Simulation summary

When SnPbCd<sub>2</sub>Br<sub>4</sub>I<sub>4</sub> [P-1, no. 2] (+0.75% isotropic strain within the (100) plane) is calculated with hybrid DFT (HSE06), the calculated band gap is 2.90 eV.
We ran DFT (r2SCAN) on Sr3Sb2O8 [R-3m] and found that its mean electron effective mass is 0.40 m_e.
We ran DFT-PBEsol on Co<sub>2</sub>FePtNi<sub>2</sub> [P4mm, no. 99] and found that its net magnetic moment is 1.29 μB/atom.
When ordered Sn<sub>2</sub>NTe<sub>0.5</sub>Se<sub>0.5</sub> [P-6m2, no. 187] is calculated with HSE12 (remark: doubtful), the density of states within about 0.2 eV of the Fermi level is 0.331 states/eV per atom.
We ran DFT (r2SCAN) on Rb<sub>2</sub>TeAt<sub>6</sub> [I4/m, no. 87] and found that its formation energy is -1.03 eV/atom.
When Fe<sub>2</sub>CoPdNi<sub>4</sub> [P4/mmm, no. 123] is calculated with SevenNet-0 (machine-learned potential) (remark: without LO-TO splitting), the highest zone-center phonon frequency is 264 cm-1.
We ran r2SCAN+D3(BJ) on C<sub>10</sub>H<sub>2</sub>CuF<sub>12</sub>O<sub>4</sub> [P-1, no. 2] (pressure: 3 GPa) (remark: doubtful: two programs disagree under rVV10) and found that its lattice constant b is 5.685 Å and its change in volume is -14.67 %. When C10H2CuF12O4 (P-1) is measured, a = 5.428, b = 5.849 Å (100 K, crystal structure analysis, on the paper's own axes).
When a 2D sheet of AgF (argentous fluoride) is calculated with DFT (r2SCAN), the lattice constant a is 3.338 Å, the mean distance to the nearest neighbour is 2.378 Å, the height between the outermost atoms is 2.882 Å, the shortest distance from Ag to its first shell of neighbours is 2.378 Å and the longest distance from Ag to its first shell of neighbours is 2.378 Å.